Simulation summary

coesite (silica), ε_biax = -3% in the (001) plane
functional: GLLB-SC
calculated band gap: 9.69 eV
measured: unstrained SiO2 (amorphous, fused silica): band gap 9.0 eV (298 K)

Lu4Se3S [Pm-3m, No. 221]
functional: rev-vdW-DF2
remark: doubtful
density of states within about 0.2 eV of the Fermi level: 0.404 states/eV per atom

marcasite FeS2 [Pnnm], +0.8% uniaxial strain along [001]
functional: DFT (LDA)
remark: without LO-TO splitting
highest zone-center phonon: 493 cm⁻¹
measured: unstrained FeS2 (Pnnm): highest zone-centre phonon 455 cm⁻¹ (Raman scattering)

Hg2STe [R3m, No. 160]
functional: AM05
density of states within about 0.2 eV of the Fermi level: 0.081 states/eV per atom